Computed values

| Crystal | Symmetry | System | Theory | Remark | Calculated band gap [eV] | measured |
|---|---|---|---|---|---|---|
| ordered Ga0.875Al0.125NbO4 | Cm, No. 8 | - | r²SCANh | - | 4.91 | - |
| Ba7B4Se13 | C2/c, No. 15 | - | HSE | - | 2.87 | - |
| bismuth magnesium oxide BiMgO3 | R3, No. 146 | - | r²SCAN+rVV10 | - | 1.25 | - |
| ordered CdTe0.8S0.2 | R3m, No. 160 | - | r²SCAN | - | 0.73 | - |
| KMgAsO4 | R-3, No. 148 | - | r²SCAN | - | 4.66 | - |
| TlInSe2 | I4/mcm | - | HSE06+D3 | - | 0.93 | band gap = 1.1 eV |
| Pm3Au5 intermetallic | Cmcm, No. 63 | - | r²SCAN | 4f levels left out | 0.00 | - |
| Y2SiS | I41/amd, No. 141 | - | TASK | - | 0.00 | - |
| chromium titanium bromide CrTiBr6 | P-31c, No. 163 | - | r²SCAN+U+rVV10 | - | 1.28 | - |
| barium yttrium indium telluride Ba2YInTe5 | Cmc21, No. 36 | - | DD-r²SCANH with spin-orbit coupling | - | 1.43 | band gap = 1.36 eV (powder, diffuse reflectance) |
| ordered Mg0.5Zn0.5Te | P-4m2, No. 115 | start: r²SCAN | GW (G0W0 from r²SCAN) | - | 3.10 | - |
| InAsTe3 | P21/m, No. 11 | - | HSE | - | 0.00 | - |
| luzonite-type In0.25Ga0.75N | - | - | HSE | - | 2.14 | In0.25Ga0.75N (alloy, wurtzite, P63mc): band gap = 2.71 eV (film, spectroscopic ellipsometry) |
| TlSbO2 | C2/c | - | DD-r²SCANH with spin-orbit coupling | - | 2.52 | - |
| lead phosphide PbP7 | P21/c, No. 14 | - | r²SCAN | - | 1.01 | - |
| ordered AgIn0.5Ga0.5TeSe | C2, No. 5 | - | DD-r²SCANH with spin-orbit coupling | - | 1.10 | - |
| barium manganese ruthenium oxide Ba3Mn2RuO9 | R-3m, No. 166 | - | HSE | - | 1.35 | - |
| nickel palladium oxide NiPdO2 | R-3m, No. 166 | - | r²SCAN | - | 0.00 | - |
| γ-Y2Si2O7 | P21/c, No. 14 | - | HSE | - | 6.73 | - |
| Na2CdTe2 | Ibam | - | DD-r²SCANH with spin-orbit coupling | - | 2.63 | - |
| KDyO2 | R-3m | - | r²SCAN | 4f levels left out | 4.51 | - |
| YIrGa3 intermetallic | Pnma, No. 62 | - | r²SCAN | - | 0.00 | - |
| SiBr3F | Pnma, No. 62 | - | HSE | - | 5.79 | - |
| Y(SeO3)F | P21/c, No. 14 | - | HSE | - | 5.91 | - |